Cs3BiAs6Se12 [P-3]
functional: PET-OMat-S (machine-learned potential)
heat of formation: -0.46 eV per atom

PbSrInSbO6 [F-43m]
functional: MACE-MPA-0 (machine-learned potential)
mean atomic volume: 14.1 Å³/atom

SrSnO3 [Imma]
functional: evGW0@r2SCAN
calculated VBM–CBM gap: 4.01 eV
experiment: SrSnO3 (Pnma): optical gap 3.88 eV (298 K, direct allowed, undoped sample, UV-visible absorption)

UPtCu4 [F-43m]
functional: MACE-MPA-0 (machine-learned potential)
lowest ω_opt(Γ) (< 0 if imaginary): 85.36 cm^-1

LiH3N3C3Se3Cl [R3m], at 2 GPa
functional: r2SCAN+D3(BJ)
mean atomic volume: 16.2 Å³/atom

Cu2SiSe3 [Cc]
functional: DFT (PBEsol)
mean atomic volume: 20.3 Å³/atom

Ag6AsPS6 [R3]
functional: r2SCAN meta-GGA
mean atomic volume: 21.4 Å³/atom

InGa6P3As4 [R3m], under biaxial strain of +3% in the (0001) plane, other dimensions fixed
functional: r2SCAN meta-GGA
average nearest-neighbor distance: 2.441 Å
minimum first-shell distance around P: 2.372 Å
first-shell P bond distance (max.): 2.541 Å

Pb5Ge6C [Pm]
functional: r2SCAN meta-GGA
calculated VBM–CBM gap: 0.00 eV

CoVAl [I4mm]
functional: DFT-LDA
remark: doubtful: it includes the strain energy of another functional's geometry
heat of formation: -0.36 eV per atom

Mn2Fe2Pd3 [Imm2]
functional: r2SCAN meta-GGA
remark: doubtful: it relaxed to a cell whose proportions differ from the given one's by over 8%
mean atomic volume: 14.2 Å³/atom

K2CuAuI6 [I4/mmm]
functional: DFT (PBEsol)
heat of formation: -0.81 eV per atom

Ti3Mo2Al [P4/mmm]
functional: EAM (force field)
remark: doubtful: it relaxed to a cell whose proportions differ from the given one's by over 8%; without LO-TO splitting
top zone-centre optical mode: 269 cm^-1

ordered SnS1.5Se0.5, isolated sheet
functional: GW (G₀W₀@PBEsol)
calculated lowest direct band-gap energy E_dir: 2.592 eV

LaPt2Ga [P6_3/mmc]
functional: BEEF-vdW
remark: doubtful
average DOS within approximately ±0.2 eV of the Fermi level: 0.487 states/eV per atom

SnSe [I4/m], -1.6% biaxial strain in the (001) plane
functional: DFT (PBEsol)
average electron effective mass: 0.39 m0

GeBiSbSe4 [Pm], Pm order with 56% unlike pairs
functional: r2SCAN+rVV10
heat of formation: -0.28 eV per atom

PtNiCuAl [Pmmm]
functional: revTPSS
calculated VBM–CBM gap: 0.00 eV

Ba2LuBiO6 [Fm-3m]
functional: DFT (PBEsol)
calculated VBM–CBM gap: 1.77 eV

Co6NbSi4 [P-6m2]
functional: PET-OMat-S (machine-learned potential)
K0: 210 GPa

SmNi3B2 [P6/mmm]
functional: DFT (PBEsol)
magnetization M: 0.98 μB/atom

C54 TiGe2 [Fddd], +2% uniaxial strain along [100]
functional: DFT (PBEsol)
mean atomic volume: 15.7 Å³/atom
experiment: unstrained TiGe2 (Fddd): volume 15.97 Å³/atom (diffraction)

Ti4S6TeSe [P1]
functional: rev-vdW-DF2
mean atomic volume: 20.4 Å³/atom

Sr3NiO4 [R-3c]
functional: r2SCAN meta-GGA
mean atomic volume: 15.5 Å³/atom

Mn3Ir [I4/mmm], biaxial ε∥ = +1.2%, (001) plane
functional: DFT (PBEsol)
magnetization M: 0.37 μB/atom

IrCo [I4_1/amd]
functional: DFT-LDA
magnetization M: 0.29 μB/atom

Ca2Pt2In [C2/c], biaxial ε∥ = +1.5%, (100) plane
functional: HSE06 hybrid DFT
calculated VBM–CBM gap: 0.00 eV

AsTe [Fm-3m], uniaxial strain ∥ [001]: +1%
functional: r2SCAN meta-GGA
mean atomic volume: 25.9 Å³/atom

Y3Al5O12 [Ia-3d], cell parameters taken from Y3Fe5O12
functional: r2SCAN meta-GGA
average nearest-neighbor distance: 1.910 Å
average distance from the Al site to the atoms in its nearest-neighbour shell: 1.897 Å

Pb2BiInS5 [Cmc2_1], cell parameters taken from Ba2BiInS5
functional: HSE06 hybrid DFT
calculated lowest direct band-gap energy E_dir: 2.229 eV

H2Hg2O3 [P-3m1]
functional: DFT-LDA
mean atomic volume: 11.1 Å³/atom

Ba2Sc2S5 [Ima2]
functional: DFT (PBEsol)
average electron effective mass: 0.39 m0